[rVV10] NbTe2 in R3m (remark: without LO-TO splitting): highest zone-center phonon frequency = 223 cm-1; vs lab value: NbTe2 (monoclinic distorted 1T, C2/m): highest zone-centre phonon 254.1 cm⁻¹ (Raman spectroscopy)
[HSE06@PBE] GeSi2N4 in Pm, +1.5% biaxial strain in the (001) plane: theoretical smallest direct gap = 5.229 eV